DFT results

Within HSE06 hybrid DFT, TiNb$_{15}$ (space group Pm-3m) (+2.4% (110) biaxial strain) is found to have a calculated electronic band gap of 0.00 eV.

tetragonal BaTiO3 (space group P4mm) was studied in AK13, where its calculated electronic band gap equals 2.26 eV. Experiment gives BaTiO3 (P4mm) a band gap of 3.2 eV.